Calculated properties

formula  symmetry  case  functional  remark  result  experiment
ordered Ge₁.₅Si₁.₅N₄  P6̄  neutral native N interstitial (Nᵢ), 28-atom supercell  LDA  -  net magnetic moment of the simulation cell (spin only) 1 μB; max. atomic spin moment m_s 0.323 μB  -
HfZrS3Te  P3m1  V substituting for Hf, 1 in 4  r2SCAN+D3(BJ)  -  substitution energy 3.59 eV  -
TaV  Cmmm  (100) surface, 4.8 Å slab  PBEsol  -  density of electronic states g(E) within roughly 0.2 eV on either side of the Fermi level 0.977 states/eV per atom  -
Pt2GeSi  -  (100) film, about 8 Å thick ({110} on the underlying tetragonal axes), with Ta for the outermost Ge  RPBE  -  electron work function 4.47 eV  -
AlN  F-43m  (110) surface, 7.8 Å film  HSE06@PBE  -  calculated minimum direct band gap 3.955 eV  AlN (F-43m): smallest direct gap = 5.93 eV (film, spectroscopic ellipsometry)
rock-salt ZrN  Fm3̄m  (001) surface, 15.9 Å slab  PET-OMat-S (machine-learned potential)  -  surface energy σ 1.17 J m-2  -
NaMoO2  R-3m  (11-20) surface, 4.2 Å film  PBEsol  -  electron work function 2.46 eV  -
ordered Sc₀.₅In₀.₅N  P3m1  -  r2SCAN+D3(BJ)  -  B_0 145 GPa  -
ordered Sn₀.₅Ge₁.₅SiN₄  Pm  neutral N vacancy (VN) (site 2 of 8), relative to the pure elements, supercell of 28 atoms  PBE  doubtful: it includes the strain energy of another functional's geometry  defect formation enthalpy ΔH_f 1.45 eV  -
TaSnS₂Se₂  Pm  Sb-for-Se substitution (SbSe) (next to 2 Sn and 1 Ta), 1 out of 8  PET-MAD-S 1.6 (machine-learned potential)  doubtful: it includes the strain energy of another functional's geometry  substitution energy 1.42 eV  -
In2GaAlO6  P-6m2  neutral O vacancy (next to 1 Ga and 3 In), 30-atom cell, from the pure elements  LDA  doubtful: it includes the strain energy of another functional's geometry  defect formation enthalpy ΔH_f 5.01 eV  -
orthorhombic GeS  Pnma  2D sheet, number of layers: 2  optB86b-vdW  -  electron affinity χ 3.59 eV  GeS (Pnma): electron affinity = 4.11 eV (photoemission ionisation energy minus band gap)
CoAuSi₂  Pmn2₁  (010) surface, 11.0 Å slab  BLYP  doubtful: it includes the strain energy of another functional's geometry  surface energy σ 0.59 J m-2  -
α-CuAlCl₄  -  neutral native Cu interstitial (Cuᵢ), relative to the pure elements, supercell of 24 atoms  PBEsol  -  defect formation enthalpy ΔH_f 2.69 eV  -
Ga3AlP2As2  Cm  (010) surface, 3.9 Å film  PBEsol  -  calculated minimum direct band gap 1.900 eV  -
Zr₄C₃N  R3̄m  neutral N antisite on the C site (NC) (site 1 of 2), 32-atom supercell  PBEsol  -  density of electronic states g(E) within roughly 0.4 eV on either side of the Fermi level 0.203 states/eV per atom  -
MgPtMnO4  Imma  -  PBEsol  -  magnetic moment 0.43 μB/atom  -
Li2CaSiO4  I-42m  (100) surface, 12.6 Å film  PBEsol  -  surface energy σ 1.07 J m-2  -
WSiC₂  P3m1  (112̄0) surface, 4.6 Å slab  PBE  -  ionization potential 4.86 eV  -
Li₈BC₇  C2/m  far configuration  PBE0@PBE  -  calculated HOMO-LUMO energy gap ΔE_HL 2.261 eV; net magnetic moment of the simulation cell (spin only) 2 μB; max. atomic spin moment m_s 0.137 μB  -
rock-salt PbTe  Fm-3m  (001) surface, 16.4 Å film  PBE  -  avg. NN distance r_NN 3.154 Å; separation of the film's two opposite outermost atomic planes 13.10 Å; minimum atomic pair distance r_min 3.084 Å  -
YSc₂N₃  C2/m  O-for-N substitution (ON) (site 2 of 2), 1 out of 15  PBEsol  -  cell parameter a 5.654 Å; lattice parameter b 9.749 Å; unit cell dimension c 3.242 Å; avg. dopant–NN distance (6 neighbors) 2.340 Å; ΔV/V (per-atom volumes) -0.458 %  -
ilmenite CdSnO₃  -  -  HSE06@PBE  -  calculated maximum gap around the Fermi energy 2.434 eV; calculated HOMO-LUMO energy gap ΔE_HL 2.434 eV  band gap = 3.07 eV (ilmenite)
TaMoS4  -  sheet  PBE  -  electron work function 5.95 eV  -
Pt₃SSe₅  P3m1  Sb-for-S substitution (SbS), 1 out of 4  PBE  -  density of electronic states g(E) within roughly 0.4 eV on either side of the Fermi level 0.237 states/eV per atom  -
Ba₂PdO₃  Immm  neutral native O interstitial (Oᵢ), 30-atom supercell  PBE  -  density of electronic states g(E) within roughly 0.4 eV on either side of the Fermi level 0.231 states/eV per atom  -
rock-salt KI  -  (001) surface, 18.0 Å slab  MACE-MPA-0 (machine-learned potential)  -  surface energy σ 0.09 J m-2  surface energy = 0.139 J/m² ((001) face, extrapolated to 0 K, cleavage or contact angle)
rock-salt CsF  -  -  PBEsol  -  volume per atom 26.4 Å^3/atom  volume = 27.11 Å³/atom (diffraction)
Ga₂InBAs₄  Pm  Sn-for-Ga substitution (SnGa) (site 1 of 2), 1 out of 8  PET-OMat-S (machine-learned potential)  -  substitution energy 0.69 eV  -
thortveitite (Sc₂Si₂O₇)  -  (110) surface, 15.2 Å slab  PBEsol0  -  electron affinity χ 1.90 eV  -
rutile VO2  P42/mnm  neutral V vacancy, 24-atom cell, V-rich  PBE  doubtful: it includes the strain energy of another functional's geometry  defect formation enthalpy ΔH_f 4.54 eV  -
FeNiB₂  Amm2  (010) surface, 5.8 Å slab  PBE  -  magnetic moment 0.34 μB/atom  -